DFT results

| compound | space group | system | functional | remark | result | experiment |
|---|---|---|---|---|---|---|
| HfReSi | P-62m | - | MACE-MPA-0 (machine-learned potential) | - | atomic volume 15.9 A^3/atom | - |
| TiVO4 (100) surface | I-4m2 | 3.8 Å thin film | GGA-PBE | - | surface energy 0.38 J/m² | - |
| TiTaSi2 | Immm | (100) surface, 7.1 Å film | WC | - | work function Φ 4.08 eV | - |
| GaInAsBi (11-20) surface | R3m | 4.5 Å thin film | GGA-PBE | - | E_vac − E_VBM 4.70 eV | - |
| ordered Cd0.5Hg0.5Se0.5Te0.5 | P3m1 | neutral interstitial fluorine, relative to the pure elements, supercell of 36 atoms | PET-MAD-S 1.6 (machine-learned potential) | - | E_f -2.27 eV | - |
| clausthalite (PbSe) | - | (001) surface plane, 18.3 Å thin film | RPBE | - | E_vac − E_VBM 4.27 eV | - |
| NbWMo (010) surface | Fmm2 | 11.2 Å thin film | DFT-LDA | - | work function Φ 4.83 eV | - |
| ThRh2Si2 | I4/mmm | (100) surface, 6.1 Å film | PET-MAD-S 1.6 (machine-learned potential) | - | surface energy 1.99 J/m² | - |
| IrAl | - | thin film exposing the (110) face, ≈11 Å thick, Al → Pt substitution at the outermost Al sites | DFT-LDA | doubtful | density of states N(E) averaged over approximately EF ± 0.2 eV 0.568 states/eV per atom | - |
| MgSn3O4 | Amm2 | 2D sheet, 2-layer slab | PBEsol+D3 | doubtful | conduction band minimum below the vacuum level 3.42 eV | - |
| ordered Hf0.5Zr0.5O2 (001) surface | P21 | 15.8 Å thin film | GGA-PBE | - | conduction band minimum below the vacuum level 1.64 eV | - |
| zinc-blende Si0.5Ge0.5 | F-43m | - | GGA-PBEsol | - | theoretical VBM–CBM gap 0.47 eV | Si0.5Ge0.5 (alloy, amorphous): optical gap = 1.43 eV (film, hydrogenated a-Si,Ge:H, about 50 at.% Ge, magnetron sputtered, Tauc plot) |
| BN | - | thin film exposing the (10-10) face, thickness t ≈ 9 Å | PBE0@PBE | - | E_vac − E_VBM 7.60 eV | - |
| GeSb2Te4 | R3m | neutral tellurium self-interstitial, relative to the pure elements, supercell of 28 atoms | DFT-LDA | - | E_f 2.48 eV | - |
| ZnGeN2 | R3m | - | GGA-PBEsol | - | atomic volume 11.5 A^3/atom | ZnGeN2 (Pna21): volume = 11.40 Å³/atom (diffraction) |
| TaNb2N3 (010) surface | Cm | 7.3 Å thin film | GGA-PBE | - | density of states N(E) averaged over approximately EF ± 0.2 eV 0.544 states/eV per atom | - |
| CoC2N2S2 | C2/m | 2D sheet, 2-layer slab | DFT-LDA | - | maximum local spin moment 0.760 Bohr magnetons | - |
| ordered Si2.5Ge0.5N4 | Pm | carbon substitutional on nitrogen (site 3 of 8), 1 of 16 replaced | MACE-MPA-0 (machine-learned potential) | - | ΔE_sub 2.58 eV | - |
| chalcopyrite BeSnAs2 (110) surface | I-42d | 4.0 Å thin film | PBEsol+D3(BJ) | - | conduction band minimum below the vacuum level 4.38 eV | - |
| ordered TlSe0.125S0.5Te0.375 | Cmm2 | neutral selenium-on-sulfur antisite (site 1 of 3), 32-atom supercell | DFT-LDA | - | theoretical electronic gap between occupied and empty levels 0.000 eV | - |
| beta-Si3N4 | P63/m | C substituting for N (site 1 of 2), 6.25% C | GGA-PBE | - | net spin magnetisation per cell 1 Bohr magnetons; maximum local spin moment 0.545 Bohr magnetons | - |
| RuIr (110) surface | P4/mmm | 3.8 Å thin film | GGA-PBE | - | theoretical VBM–CBM gap 0.00 eV | - |
| NbMnGe4 (100) surface | C2/m | 8.4 Å thin film | GGA-PBE | - | mean nearest-neighbour (NN) spacing 2.636 Å; distance between the top and bottom atomic planes of the slab 6.811 Å; shortest interatomic distance 2.584 Å | - |
| TaW2MoSe8 | Pmm2 | - | PBE+D3(BJ) | - | density of states N(E) averaged over approximately EF ± 0.4 eV 0.258 states/eV per atom | - |